Calculated properties

CaMg2Bi2 (P-3m1), under 0.5 GPa / GLLB-SC / computed Eg 1.48 eV
ZnTlAlSe2STe (P1) / HSE06 / mean nearest-neighbour (NN) distance of sulfur for a coordination number of 3 2.410 Å
ordered Cd0.25Zn0.75S0.75Se0.25 (P3m1) / r²SCAN / cell volume per atom 21.7 Å³/atom
PtAl4 (I4/mmm) / PBEsol / DOS within ~0.2 eV of EF 0.344 states/eV per atom / Hill-averaged shear modulus GH 58.80 GPa / Young's modulus E in the Hill approximation 150.0 GPa / elastic tensor component C11 212.4 GPa / elastic tensor component C12 49.11 GPa / elastic tensor component C13 62.58 GPa
ordered PbHgS1.5Se0.5 (R-3m) / HSE06 / E_form -0.29 eV per atom
rock-salt SrO (Fm-3m) / LDA / cell volume per atom 16.4 Å³/atom; vs measured: volume = 17.18 Å³/atom (diffraction)
La2CrMoO8 (C2) / r²SCAN (remark: doubtful) / E_form -2.90 eV per atom
ScTaO4 (I-4m2) / HSE06 / E_form -3.34 eV per atom